DFT results

CAM-B3LYP predicts that GeSe [P21/m] (on the lattice of SnSe) has a calculated band-gap energy of 3.64 eV. Experiment gives unstrained GeSe (Pnma) a band gap of 1.0 eV (single crystal, optical absorption).

HSE12s gives Ga5InSb7Tl [R3m, no. 160] a calculated band-gap energy of 0.00 eV.

GGA-PBEsol predicts that Al4Mg4Mn3Ru [Immm, no. 71] has a calculated band-gap energy of 0.00 eV.

DFT-LDA gives CuRuSnTi [I-4m2, no. 119] a calculated band-gap energy of 0.00 eV.

r²SCAN gives Bi3La4Pt4Sb [Imm2, no. 44] a calculated band-gap energy of 0.00 eV.

HSE12s+SOC predicts that AuHfInIr [F-43m, no. 216] has a calculated band-gap energy of 0.00 eV.

evGW@r2SCAN predicts that Na2YBiTe4 [P2/m] (+2% biaxial strain in the (100) plane, other dimensions held) has a calculated band-gap energy of 2.12 eV.

r2SCAN+D3(BJ) gives Ge2Y3 [R-3m, no. 166] a calculated band-gap energy of 0.00 eV.

HSE gives CdHg2SeTe2 [Imm2, no. 44] (P = 3 GPa) a calculated band-gap energy of 0.42 eV.

HSE predicts that Bi2HfO6Sr [R3, no. 146] (P = 9 GPa) has a calculated band-gap energy of 4.15 eV.

HSE predicts that PbLaLiSeTe2 [Cmcm] has a calculated band-gap energy of 1.91 eV.

GGA-PBEsol predicts that Ge4Se6Sn [C2/m, no. 12] has a calculated band-gap energy of 0.00 eV.

GLLB-SC gives BaCaMgTe3 [Cmcm, no. 63] (ε_biax = +3% in the (100) plane) a calculated band-gap energy of 3.33 eV.

mTASK gives AsLi2Tl [Fm-3m, no. 225] (constrained to the Li2TlSb lattice) a calculated band-gap energy of 0.87 eV.

optB88-vdW predicts that O3V5Zr [P31m, no. 157] has a calculated band-gap energy of 0.00 eV.

WC gives La3Zn [P4/mmm, no. 123] a calculated band-gap energy of 0.00 eV.